Calculated properties

[PET-OMAD-S+D3(BJ) (machine-learned potential)] monoclinic Al₂P₂SeS₅ in Cm: atomic volume = 20.9 Å³/atom
[HSE06] rhombohedral Sn₇Si in R3m, +1.5% biaxial (112̄0) strain at constant perpendicular cell length: computed Eg = 0.00 eV
[SevenNet-l3i5 (machine-learned potential)] rhombohedral Cd₄HgSeTe₄ in R3m, +1.5% biaxial (0001) strain at constant perpendicular cell length: frequency of the lowest Γ-point optical mode (negative values denote imaginary frequencies) = 18.83 cm⁻¹
[evGW@r²SCAN] tetragonal MgSe in P4₂/mnm: computed lowest direct bandgap = 4.898 eV [experiment: MgSe (zinc blende, F-43m): band gap = 4.05 eV (300 K)]
[LDA] LaPdMnGe2 in F222: electronic DOS in a window of about ±0.4 eV centered on the Fermi energy = 0.719 states/eV per atom, spin polarization near the Fermi level = -6.52 %, maximum atom-resolved spin moment = 3.094 μ_B
[PBEsol] hexagonal VHfP in P6̄2m: atomic volume = 14.6 Å³/atom
[rVV10] ZrNb3S8 in P-3m1: frequency of the lowest Γ-point optical mode (negative values denote imaginary frequencies) = 94.07 cm⁻¹
[PBEsol] cubic In₂CaO₄ in Fd3̄m, ε_biax = -2.4% in the (001) plane: energy difference ΔE with respect to the unstrained lattice = 5.847 meV per atom, average in-plane normal stress (+ tensile, − compressive) = -2.797 GPa
[HSE06] A15 Nb₃Ge, -0.75% uniaxial strain parallel to [110]: computed Eg = 0.00 eV [experiment: unstrained Nb3Ge (A15, Pm-3n): band gap = 0 eV (a metal, no gap)]
[PET-OMat-S (machine-learned potential)] monoclinic HgMnSr₂O₂Se₂ in Cm: Hill shear modulus = 20.57 GPa, VRH-averaged elastic modulus E = 54.32 GPa, highest Gamma-point phonon wavenumber of the calculated cell = 539.3 cm⁻¹, ν_VRH = 0.321, longitudinal sound velocity vl (polycrystalline) = 3.762 km/s, transverse wave speed cT in a polycrystalline solid = 1.933 km/s
[HISS] triclinic W₂Y₂S₉ in P1̄: computed lowest direct bandgap = 1.349 eV
[r²SCAN+D3(BJ)] Ga4Se3S in P63mc: harmonic mean of the directional hole effective masses = 0.367 mₑ
[MACE-MPA-0 (machine-learned potential)] cubic InFe₂Nb in Fm3̄m, ε_biax = +1% in the (110) plane: frequency of the lowest Γ-point optical mode (negative values denote imaginary frequencies) = 155.8 cm⁻¹
[r2SCAN] pyrochlore Sc₂Si₂O₇, ε_biax = -2% in the (111) plane: frequency of the lowest Γ-point optical mode (negative values denote imaginary frequencies) = -40.94 cm⁻¹, average high-frequency dielectric constant = 4.091, n_avg (long-wavelength limit, mean over directions) = 2.023, signed birefringence (nε − nω) = 0.003 [experiment: unstrained Sc2Si2O7 (C2/m): refractive index = 1.785 (at 589 nm, middle principal value)]
[r2SCAN] rhombohedral Cd₃Mg₂S₃Te₂ in R3m, uniaxial [112̄0] strain of +1.6%, laterally clamped: energy difference ΔE with respect to the unstrained lattice = 1.686 meV per atom, uniaxial normal stress (compression negative) = 1.179 GPa
[HSE06] fluorite-type Ga₂Pt (remark: without LO-TO splitting): top zone-centre optical mode = 168 cm⁻¹
[AM05] orthorhombic Na₂RbP in Pmmn: Hill shear modulus = 9.19 GPa, VRH-averaged elastic modulus E = 23.11 GPa, ν_VRH = 0.258, longitudinal sound velocity vl (polycrystalline) = 3.537 km/s, transverse wave speed cT in a polycrystalline solid = 2.021 km/s
[HSE06] Ba2GeO4 in I4/mmm, +2% uniaxial strain along [001]: a-axis length = 3.963 angstrom, c-axis length = 13.30 angstrom, ρ = 6.540 g cm⁻³, average distance from each atom to its closest neighbor = 2.150 angstrom, distance from oxygen to the closest atom in its first coordination shell = 1.874 angstrom, maximum distance from O to its first-shell neighbors = 1.982 angstrom [experiment: unstrained Ba2GeO4 (orthorhombic, Pnma): density = 5.71 g/cm³]
[PBEsol] tetragonal ZnAgAu₂Zr₂Mg₂ in P4̄m2 (remark: without LO-TO splitting): top zone-centre optical mode = 259 cm⁻¹
[LDA] GeBi2Te4 in R3m: formation energy = -0.13 eV atom⁻¹ [experiment: GeBi2Te4 (R-3m): formation enthalpy = -149.8 kJ/mol (298 K, EMF)]
[r2SCAN] trigonal Al₂GaY₃N₆ in P3m1: harmonic mean of the directional hole effective masses = 2.038 mₑ
[PBEsol] orthorhombic Ge₅Se₄Te in Immm (remark: without LO-TO splitting): top zone-centre optical mode = 176 cm⁻¹
[LDA] CsK2AsO4 in I-42m: electron effective mass = 0.43 mₑ
[PBEsol] monoclinic SnTi₂Ca₂SiO₁₀ in C2, ε_biax = +2.25% in the (010) plane: atomic volume = 12.7 Å³/atom
[r2SCAN] orthorhombic In₂Ca₃Ge in Cmmm: computed Eg = 0.00 eV
[SevenNet-l3i5 (machine-learned potential)] Mg2NiN2 in Fmmm: formation energy = -0.37 eV atom⁻¹
[r2SCAN] monoclinic Ag₂Au₃ in C2/m, at p = 2 GPa: electronic DOS in a window of about ±0.2 eV centered on the Fermi energy = 0.247 states/eV per atom
[PBEsol] monoclinic NbSrP₂O₈ in C2/m: Hill shear modulus = 38.14 GPa, VRH-averaged elastic modulus E = 96.16 GPa, ν_VRH = 0.261, longitudinal sound velocity vl (polycrystalline) = 5.575 km/s, transverse wave speed cT in a polycrystalline solid = 3.172 km/s, θD^el = 440.6 K
[SG4] tetragonal Zn₅CuPd₂ in I4/mmm: computed Eg = 0.00 eV
[r2SCAN] tetragonal YBaTe₂F in P4/mmm: frequency of the lowest Γ-point optical mode (negative values denote imaginary frequencies) = 38.81 cm⁻¹, κl,avg (300 K) = 3.488 W/m-K, lattice thermal conductivity κ⊥ (normal to c) at 300 K = 2.454 W/m-K, lattice thermal conductivity parallel to c (300 K) = 5.556 W/m-K, isotopically pure lattice thermal conductivity κ_pure at 300 K, averaged over x, y and z = 3.502 W/m-K
[r2SCAN] CsIrS2 in P63/mmc: atomic volume = 22.5 Å³/atom
[r²SCAN+D3(BJ)] trigonal SiO₂ in P3̄m1: atomic volume = 9.3 Å³/atom [experiment: SiO2 (P3121): volume = 12.56 Å³/atom (diffraction)]